First-principles data

HSE06 run on NiMn2NbO6 (P1, triclinic) finished: computed bandgap = 2.74 eV
optPBE-vdW run on ZnSbAs (P3m1, trigonal), -4.5% biaxial strain in the (0001) plane finished: computed bandgap = 0.00 eV
HSE06 run on SnSi4O9 (C2, monoclinic) finished: computed bandgap = 4.54 eV
HSE06 run on La3S4 (I-43d, cubic) finished: computed bandgap = 0.00 eV
HSE12+SOC run on MgSr (Pm-3m) finished: computed bandgap = 0.00 eV
HSE06 run on BaCa2Al (Cmcm, orthorhombic), on the lattice of BaCa2Sn finished: computed bandgap = 0.00 eV
HSE06 run on ZrMoCrN3 (Imm2, orthorhombic) finished: computed bandgap = 0.00 eV
TASK run on H3Se2 (P1, triclinic), at 1 GPa finished: computed bandgap = 3.33 eV
GAM run on Sc2STe2 (R-3m, rhombohedral) finished: computed bandgap = 0.00 eV
v2-sregTM run on Y2RePt3Si4 (P-4m2, tetragonal), +4.5% biaxial strain in the (001) plane, other dimensions held finished: computed bandgap = 0.00 eV
HSE06+D3(BJ) run on C13H12N2O2 (P-1, triclinic) finished: computed bandgap = 3.47 eV
HSE12s run on MgMnRu2 (R-3m, rhombohedral) finished: computed bandgap = 0.00 eV
HSE12 run on BaSiN2 (I-42d, tetragonal) finished: computed bandgap = 3.67 eV; vs experiment: BaSiN2 (Cmce): band gap 4.1 eV (powder, diffuse reflectance)
HSE06 run on Pt3Si (C2/m, monoclinic), -3% biaxial strain in the (100) plane finished: computed bandgap = 0.00 eV
GGA-PBEsol run on CaSnZn2O4 (P2/m, monoclinic) finished: computed bandgap = 0.25 eV
r2SCAN+SOC run on LaPdZn (Pnma, orthorhombic), +1% uniaxial strain along [001] finished: computed bandgap = 0.00 eV
HSE12 run on La2SnBr2 (R-3m, rhombohedral), +2% biaxial strain in the (0001) plane finished: computed bandgap = 0.86 eV
HSE06 run on GaAl4P4Bi (R3m, rhombohedral) finished: computed bandgap = 0.00 eV
SOGGA11-X run on RbNa2P (Pmmn), on the lattice of CsNa2P finished: computed bandgap = 1.92 eV
HSE06 run on ordered Zn0.5Hg0.5Se0.25Te0.75 (P3m1, trigonal), on the lattice of Cd2Hg2SeTe3 finished: computed bandgap = 0.25 eV
HSEsol run on CsHgN3O6 (R3, rhombohedral), -4.5% biaxial strain in the (0001) plane finished: computed bandgap = 2.59 eV
HSE06 run on Ca2AgPt3 (R-3m) finished: computed bandgap = 0.00 eV
HSE06 run on Y4Au2ZnGa (R-3m) finished: computed bandgap = 0.00 eV
GGA-PBEsol run on rhombohedral SmOF finished: computed bandgap = 0.00 eV
optB88-vdW run on WSSe (P-6m2, hexagonal) finished: computed bandgap = 0.71 eV; vs experiment: WSSe (P3m1): optical gap 1.89 eV (film, 1 layer, 4 K, reflectance contrast and photoluminescence)
DD-r2SCANH run on C5H7N11O6 (P-1, triclinic) finished: computed bandgap = 4.36 eV
r²SCAN run on Ta2Pt2GeSi (Pmc21), on the lattice of Ta2Ni2GeSi finished: computed bandgap = 0.00 eV
HSE06 run on FrLiHgSe2 (I-4m2, tetragonal) finished: computed bandgap = 1.62 eV
DD-r2SCANH run on Mg2PbZnS4 (P3m1, trigonal) finished: computed bandgap = 2.49 eV
r2SCAN0 run on ordered In0.5Ga0.5P0.25Sb0.75 (P3m1, trigonal) (remark: doubtful) finished: computed bandgap = 0.46 eV
HSE06 run on SrNiIn (Pnma, orthorhombic) finished: computed bandgap = 0.00 eV
revTPSS run on NbAu6Ag (C2/m, monoclinic) finished: computed bandgap = 0.00 eV